DFT results

* Ca4As2BrI in R-3m: r2SCAN+rVV10 volume 29.3 Å³/atom
* Mg3Si2GeP6 in C2: PBEsol volume 21.0 Å³/atom
* Ba6NiAu in P-31c: HSE06 volume 52.0 Å³/atom
* rhombohedral graphite (C) in R-3m, uniaxial strain ε = +2% along [0001]: rev-vdW-DF2 volume 8.9 Å³/atom [observed: unstrained C (R-3m): volume = 8.74 Å³/atom (diffraction)]
* Rh4Ir6NiRu in P-1: r²SCAN volume 13.7 Å³/atom
* Zr2NiSbP in P63/mmc: MACE-MPA-0 (machine-learned potential) volume 18.4 Å³/atom
* C8H18N2O4 in C2/m, at 3 gigapascals: PET-OMat-S+D3(BJ) (machine-learned potential) volume 7.1 Å³/atom [observed: C8H18N2O4 (C2/m) at ambient pressure: volume = 8.38 Å³/atom (298 K, diffraction)]
* HfNb2Si3Ge3 in C2: PBEsol volume 15.5 Å³/atom
* In4AuSb5 in R-3m: PBEsol volume 26.5 Å³/atom
* PdSe in R-3m: r2SCAN+rVV10 volume 19.3 Å³/atom [observed: PdSe (P42/mbc): volume = 19.50 Å³/atom (153 K, diffraction)]
* Co4Ni in Immm, -0.8% (100) biaxial strain: EAM (force field) volume 11.5 Å³/atom
* La4Sn2O in I4/mmm: r²SCAN volume 29.9 Å³/atom
* AlNi in C2/m, +3% (001) biaxial strain: MEAM (force field) (remark: doubtful: it relaxed to a cell whose proportions differ from the given one's by over 8%) volume 13.5 Å³/atom [observed: unstrained AlNi (Pm-3m): volume = 11.96 Å³/atom (diffraction)]
* Ti8SiC3 in R-3m, -1.2% (10-10) biaxial strain: PET-OMat-S (machine-learned potential) volume 14.6 Å³/atom
* WTi2IrO8 in Cmm2, at 5 gigapascals: PET-OMat-S (machine-learned potential) volume 10.9 Å³/atom
* ZnTe in P63mc: bond-order (force field) volume 27.4 Å³/atom [observed: ZnTe (F-43m): volume = 28.08 Å³/atom (diffraction)]
* UAu2B2C in I4/mmm: PBEsol volume 13.3 Å³/atom
* Pb3Si13 in R3m: PBEsol volume 23.1 Å³/atom
* SrScAg2Ga2 in P-3m1: TPSS volume 22.1 Å³/atom
* C11H7N in P21, +2.25% (001) biaxial strain: PET-MAD-S 1.6+D3(BJ) (machine-learned potential) volume 10.4 Å³/atom [observed: unstrained C11H7N (P21): volume = 10.20 Å³/atom (100 K, diffraction)]
* Tl2ZnSnSe4 in I-42m: HSE06 volume 28.0 Å³/atom
* KRb3Li4Te4 in I4mm, -0.5% (001) biaxial strain: LDA volume 29.0 Å³/atom
* In2GaAl2P5 in I-4m2: r²SCAN volume 22.4 Å³/atom
* Li4AuCu3 in Pmm2: PET-OMat-S (machine-learned potential) volume 14.2 Å³/atom
* Y2CoPt3Si4 in P-4m2: r²SCAN volume 16.6 Å³/atom
* MgCd3Zn2Te6 in Cm: HSE06 volume 32.9 Å³/atom
* Nb8Cd in I4/mmm: r²SCAN volume 18.3 Å³/atom
* Ti2CoAl5 in P4/mmm, at 3 gigapascals: r²SCAN (remark: doubtful) volume 14.4 Å³/atom
* Co4Ni3Ag in P-4m2: EAM (force field) volume 12.0 Å³/atom
* Al4N3P in Amm2: PET-OMat-S (machine-learned potential) volume 12.9 Å³/atom
* HfSn2SSe5 in P3m1: rev-vdW-DF2 volume 25.5 Å³/atom
* HfSnS4 in C2/m, +3% biaxial strain in the (100) plane: r2SCAN+D3(BJ) volume 23.7 Å³/atom